- alpha-AgGaO2 (space group R-3m): first-order quasi-harmonic phonons in HSE06 (with r²SCAN's k-mesh correction) quasi-harmonic atomic volume at 300 K (HSE06) 12.17 Å³/atom, HSE06 axial thermal expansivity along a at T = 300 K 10.2 ppm/K, HSE06 linear thermal expansivity parallel to b at T = 300 K 10.2 ppm/K, thermal expansion coefficient along the c axis at 300 K (HSE06) 4.4 ppm/K, fraction of the positive contribution to thermal expansion canceled by modes with negative Grüneisen parameters at 300 K (HSE06) 5 %, maximum linear thermal expansion coefficient over all directions at 300 K (HSE06) 10.2 ppm/K; vs measured: AgGaO2 (Pna21): volume 13.59 Å³/atom (293 K, diffraction)
- Hf2TiTaAl3 (space group P6mm): first-order quasi-harmonic phonons in HSE06 (with r²SCAN's k-mesh correction) quasi-harmonic atomic volume at 300 K (HSE06) 17.86 Å³/atom, fraction of the positive contribution to thermal expansion canceled by modes with negative Grüneisen parameters at 300 K (HSE06) 0.00 %
- beta-Ge3N4: first-order quasi-harmonic phonons in HSE06 (with r²SCAN's k-mesh correction) quasi-harmonic atomic volume at 300 K (HSE06) 12.37 Å³/atom, fraction of the positive contribution to thermal expansion canceled by modes with negative Grüneisen parameters at 300 K (HSE06) 29 %
- Mg4P6ON12 (space group I-43m): first-order quasi-harmonic phonons in HSE06 (with r²SCAN's k-mesh correction) quasi-harmonic atomic volume at 300 K (HSE06) 11.59 Å³/atom, fraction of the positive contribution to thermal expansion canceled by modes with negative Grüneisen parameters at 300 K (HSE06) 6 %